Calculated properties

At the HSEsol level, RbTbSe2 (space group R-3m) shows a unit-cell parameter a of 4.191 Å and a lattice constant c of 23.571 Å. Experimentally, RbTbSe2 (R-3m) has a = 4.22, c = 23.631 Å (153 K, diffraction).
According to r²SCANh, CsHoZnTe3 (space group Cmcm) has a unit-cell parameter a of 4.403 Å, a unit-cell parameter b of 17.089 Å and a lattice constant c of 11.652 Å. Measurements on it find a = 4.376, b = 16.721, c = 11.582 Å (153 K, diffraction, on the paper's own axes).
At the DFT-LDA level, Ba2ZnV2O8 (space group P21/c) shows a unit-cell parameter a of 7.720 Å, a unit-cell parameter b of 15.820 Å, a lattice constant c of 6.070 Å and a β angle of 90.42 deg.
According to HSEsol, Na3MoO4Cl (space group P4/nmm) has a unit-cell parameter a of 7.428 Å and a lattice constant c of 5.288 Å. Measurements on it find a = 7.494, c = 5.341 Å (296 K, diffraction).
According to DFT (r2SCAN), CeOs4P12 (space group Im-3) has a unit-cell parameter a of 8.090 Å. Experimentally, CeOs4P12 (Im-3) has a = 8.063 Å (filled skutterudite, LaFe4P12 type).
According to r²SCAN+D3, tetragonal BiOCl (space group P4/nmm) has a unit-cell parameter a of 3.886 Å and a lattice constant c of 7.393 Å. When it is measured, a = 3.9, c = 7.38 Å (bismoclite, X-ray diffraction).
According to HSE06+D3, C1b MnPtSn (remark: D3 may have made this false) has a unit-cell parameter a of 6.172 Å. Measurements on it find a = 6.25 Å (cubic half-Heusler, 300 K, powder XRD).
According to DFT (PBEsol), ZnAl2O4 spinel has a unit-cell parameter a of 8.091 Å. As measured, it has a = 8.09 Å (spinel).
According to DFT (PBE), CaZn2P2 (space group P-3m1) has a unit-cell parameter a of 4.042 Å and a lattice constant c of 6.838 Å. As measured, it has a = 4.038, c = 6.836 Å (CaAl2Si2 type, X-ray diffraction).
According to AM05, antifluorite K2O has a unit-cell parameter a of 6.394 Å. Experiment gives it a = 6.44 Å (fluorite, X-ray diffraction).
At the PBE+D3 level, phenakite-type Li2BeF4 shows a unit-cell parameter a of 13.326 Å and a lattice constant c of 8.925 Å. As measured, it has a = 13.29, c = 8.91 Å (Be2SiO4 type, single crystal, hexagonal cell, single-crystal X-ray diffraction).
At the r²SCAN0 level, Li2O (space group Fm-3m) shows a unit-cell parameter a of 4.537 Å. When it is measured, a = 4.628 Å (antifluorite).
According to SCAN, CaAl2Si2O7(OH)2·H2O (space group Cmcm) has a unit-cell parameter a of 5.805 Å, a unit-cell parameter b of 8.803 Å and a lattice constant c of 13.102 Å. Measurements on it find a = 5.85, b = 8.79, c = 13.122 Å (295 K, diffraction, on the paper's own axes).
At the DFT (PBE) level, Cs2NaBiCl6 (space group Fm-3m) shows a unit-cell parameter a of 11.057 Å. In the lab, Cs2NaBiCl6 (Fm-3m) shows a = 10.839 Å (cubic double perovskite, single crystal, 300 K, X-ray diffraction).
At the revPBE+D3 level, triclinic Ag2Mo2O7 shows a unit-cell parameter a of 6.097 Å, a unit-cell parameter b of 7.653 Å, a lattice constant c of 7.670 Å, a unit cell angle ∠(b, c) of 111.45 deg, a β angle of 91.78 deg and a lattice angle γ of 113.89 deg. Experimentally, it has a = 6.097, b = 7.507, c = 7.678 Å (295 K, powder XRD, on the paper's own axes).
At the HSEsol level, Cd4P2I3 (space group Pbca) shows a unit-cell parameter a of 12.522 Å, a unit-cell parameter b of 12.913 Å and a lattice constant c of 12.613 Å. Measurements on it find a = 12.654, b = 12.89, c = 12.725 Å (diffraction, on the paper's own axes).
According to BEEF-vdW, NaOsO3 (space group Pnma) has a unit-cell parameter a of 5.442 Å, a unit-cell parameter b of 7.655 Å and a lattice constant c of 5.383 Å. Experimentally, it has a = 5.338, b = 5.383, c = 7.582 Å (orthorhombic perovskite, single crystal, Pbnm setting, single-crystal XRD, on the paper's own axes).
According to DFT (r2SCAN), USi2 (space group I41/amd) has a unit-cell parameter a of 3.969 Å and a lattice constant c of 14.112 Å. In the lab, it shows a = 3.922, c = 14.154 Å (diffraction).
At the hybrid DFT (HSE06) level, bismuthinite (Bi2S3) (space group Pnma) shows a unit-cell parameter a of 11.835 Å, a unit-cell parameter b of 3.983 Å and a lattice constant c of 11.168 Å. In experiments on it, a = 11.269, b = 3.972, c = 11.129 Å (diffraction, on the paper's own axes).
At the optB86b-vdW level, Cu3PS4 (space group Pmn21) shows a unit-cell parameter a of 7.238 Å, a unit-cell parameter b of 6.306 Å and a lattice constant c of 6.061 Å. Measurements on it find a = 7.289, b = 6.334, c = 6.083 Å (single crystal, 296 K, single-crystal XRD, on the paper's own axes).
According to HSE06+D3, Ag2MoO4 (space group Fd-3m) (remark: D3 may have made this false) has a unit-cell parameter a of 9.258 Å. In the lab, it shows a = 9.318 Å (298 K, diffraction).
At the DFT-LDA level, δ′-LiAl3 (space group Pm-3m) shows a unit-cell parameter a of 3.964 Å. In the lab, LiAl3 (Pm-3m) shows a = 4.01 Å (δ' (L1_2), precipitate in Al-Li alloys).
At the PBE+D3 level, Ag2VI3O11 (space group Pbca) shows a unit-cell parameter a of 7.105 Å, a unit-cell parameter b of 34.990 Å and a lattice constant c of 7.825 Å.
At the MS2 level, Na2Ta4O11 (space group R-3c) shows a unit-cell parameter a of 6.198 Å and a lattice constant c of 36.669 Å. Measurements on Na2Ta4O11 (R-3c) find a = 6.208, c = 36.659 Å (hexagonal).